AM05+U gives Bi2GdO4Cl (P4/mmm, tetragonal) (under biaxial strain of -2% in the (001) plane) a maximum atom-resolved spin moment of 6.857 μ_B.
r2SCAN meta-GGA predicts that MoCrF6 (R-3, rhombohedral) has a maximum atom-resolved spin moment of 2.830 μ_B.
WC predicts that Fe3GaTl2 (P4/mmm) has a maximum atom-resolved spin moment of 2.561 μ_B.
r2SCAN+rVV10 gives Mn2GeBr6 (P-31m, trigonal) (P-31m configuration, 33% heteroatomic pairs) a maximum atom-resolved spin moment of 4.525 μ_B and a total energy with respect to the P-31m configuration with 67% unlike-atom pairs of 2.048 meV per atom.
r2SCAN meta-GGA predicts that NiLi2O2 (P-3m1, trigonal) (uud state) has a maximum atom-resolved spin moment of 1.615 μ_B and an energy relative to the FM-initialized state of 22.01 meV per Ni atom.
HSE06 hybrid DFT predicts that Fe2RuBi3O9 (P-3m1, trigonal) has a maximum atom-resolved spin moment of 4.089 μ_B.
r2SCAN meta-GGA gives FeRuBa2O6 (Fm-3m, cubic) a maximum atom-resolved spin moment of 4.036 μ_B.
Experiment gives unstrained MnRbSb (P4/nmm) an ordered moment of 4.22 μB (powder, for Mn, 9.9 K, neutron diffraction). HSE06 hybrid DFT gives MnRbSb (P4/nmm, tetragonal) (keeping the RbMnAs lattice) (remark: doubtful: this method may have relaxed the cell to another structure than the given one) a maximum atom-resolved spin moment of 4.148 μ_B.